Task: estimate the r²SCAN result for LiAgAlInS4 (I-4) (+1.5% shear strain between [001] and [100]) (remark: doubtful).
Answer: directionally averaged hole effective mass (harmonic mean) 1.581 m₀

Q: What does vdW-DF3-opt1 give for GeO2 (#205)?
A: The volume is 9 A^3/atom.
When GeO2 (P42/mnm) is measured, the volume is 9.21 Å³/atom (diffraction).

Q: What does vdW-DF-C09 give for Rb3NbO4 (#121) (+4.5% biaxial strain in the (100) plane)?
A: The volume is 24 A^3/atom.

Task: estimate the MACE-MPA-0 (machine-learned potential) result for TiNb9 (P4/mmm).
Answer: enthalpy of formation 0.0 eV per atom